DFT results

HISS predicts that Zr2N2Se (space group P63/mmc) (pressure: 4 GPa) has a V/N of 15 Å3/atom. mBEEF predicts that BaSr3Pd (space group Pm-3m) has a V/N of 48 Å3/atom. DFT (PBEsol) gives defect chalcopyrite MnGa2S4 (-1.5% biaxial strain parallel to (001)) a V/N of 21 Å3/atom. As measured, unstrained MnGa2S4 (C2/c) has a volume of 20.77 Å³/atom (diffraction). PET-MAD-S 1.6 (machine-learned potential) gives LaYTl2S4 (space group P2/m) a V/N of 28 Å3/atom.